Simulation summary

Calculations on NiCu$_{4}$ (space group No. 12) (+1% biaxial strain in the (100) plane) with MEAM (force field) yield a volume of 11.7 Å³/atom.
Calculations on SnSi2Ge3 (space group P3m1) (at 3 GPa) with GFN1-xTB (tight binding) yield a volume of 23.7 Å³/atom.
With PBEsol, we obtain for wurtzite ZnO (space group No. 186) a volume of 11.9 Å³/atom. In experiments on it, the volume is 11.90 Å³/atom (293 K, diffraction).
Calculations on ordered W$_{0.8}$Mo$_{0.2}$C (space group No. 8) (at 10 GPa) with PBEsol yield a volume of 10.0 Å³/atom.
With MACE-MPA-0 (machine-learned potential), we obtain for Mo$_{4}$FeSe$_{8}$ (space group No. 216) a volume of 20.6 Å³/atom.
Calculations on ordered HgSe$_{0.5}$Te$_{0.5}$ (space group No. 115) (-1.5% uniaxial strain along [001]) with MACE-MPA-0 (machine-learned potential) yield a volume of 33.9 Å³/atom.
With PBEsol, we obtain for InAl$_{5}$N$_{6}$ (space group No. 8) a volume of 11.2 Å³/atom.
Calculations on ZrSe$_{2}$ (space group No. 194) with LDA yield a volume of 24.1 Å³/atom.
Calculations on TaNb$_{2}$N$_{3}$ (space group No. 71) with PET-MAD-S 1.6 (machine-learned potential) yield a volume of 10.9 Å³/atom.
With PBE+D3(BJ), we obtain for ordered TaW$_{0.5}$Mo$_{0.5}$S$_{4}$ (space group No. 8) (+1.6% biaxial strain in the (001) plane) a volume of 18.5 Å³/atom.
With PBEsol, we obtain for ScNi6C2Te2 (space group Pm) (+2.4% biaxial strain in the (100) plane) a volume of 14.7 Å³/atom.
Calculations on TiV3Co4Si4 (space group Pm) with PBEsol yield a volume of 11.9 Å³/atom.
Calculations on BaAl2SnO6 (space group R32) (at 4.5 GPa) with rigid-ion Morse (force field) yield a volume of 10.8 Å³/atom.
With EAM (force field), we obtain for CoNi$_{2}$Cu (space group No. 160) (+2.4% uniaxial strain along [11-20]) a volume of 11.3 Å³/atom.
With SevenNet-0 (machine-learned potential), we obtain for Fe$_{5}$Ni$_{3}$ (space group No. 21) a volume of 11.4 Å³/atom.
Calculations on Co2Ga (space group Cmmm) with PBEsol yield a volume of 11.3 Å³/atom.
Calculations on LiCoF4 (space group P21/c) (+2% uniaxial strain along [010]) with SevenNet-l3i5 (machine-learned potential) yield a volume of 11.4 Å³/atom. In the lab, unstrained LiCoF4 (P21/c) shows a volume of 10.65 Å³/atom (diffraction).
Calculations on ScZn2Se3F (space group P-6m2) (at 8 GPa) with PBE yield a volume of 16.5 Å³/atom.
With SevenNet-0 (machine-learned potential), we obtain for IrTiSi$_{4}$ (space group No. 166) (at 2 GPa) a volume of 15.6 Å³/atom.
Calculations on 8H-ZnS (space group P63mc) (+2% biaxial strain in the (0001) plane) with Stillinger-Weber (force field) yield a volume of 20.1 Å³/atom. In experiments on unstrained ZnS (8-layer polytype, P63mc), the volume is 19.71 Å³/atom (diffraction).
Calculations on VSnS4 (space group Cmmm) (at 2 GPa) with PBEsol yield a volume of 19.7 Å³/atom.
With PBE+D3(BJ), we obtain for WSSe (space group No. 164) (+2.4% biaxial strain in the (0001) plane) a volume of 19.4 Å³/atom.
With SevenNet-l3i5 (machine-learned potential), we obtain for YSc$_{2}$AlN$_{4}$ (space group No. 8) (+2% biaxial strain in the (001) plane) a volume of 12.1 Å³/atom.
With MACE-MPA-0 (machine-learned potential), we obtain for La$_{2}$CoCuSb$_{4}$ (space group No. 115) (+0.75% biaxial strain in the (001) plane) a volume of 25.2 Å³/atom.
Calculations on VAl (space group No. 187) with PBEsol yield a volume of 14.2 Å³/atom.
Calculations on Ge3N4 (space group P31c) (+2.4% uniaxial strain along [0001]) with PBEsol yield a volume of 12.6 Å³/atom.
Calculations on NbSbI (space group P3m1) with PBE+D3(BJ) yield a volume of 25.3 Å³/atom.
Calculations on IrSi (space group F-43m) with PBEsol yield a volume of 18.6 Å³/atom. In the lab, IrSi (Pnma) shows a volume of 13.99 Å³/atom (diffraction).
With LDA, we obtain for ordered Zn$_{0.5}$Hg$_{0.5}$Se$_{0.75}$Te$_{0.25}$ (space group No. 6) (+2.4% uniaxial strain along [100]) a volume of 26.7 Å³/atom.
With PBE, we obtain for BaTiTe2H2 (space group Pmm2) a volume of 20.4 Å³/atom.
With MACE-MPA-0 (machine-learned potential), we obtain for ordered PbHf$_{0.8}$Zr$_{0.2}$O$_{3}$ (space group No. 35) a volume of 14.7 Å³/atom.
With PBE, we obtain for Ca$_{2}$VTeO$_{6}$ (space group No. 12) a volume of 12.6 Å³/atom.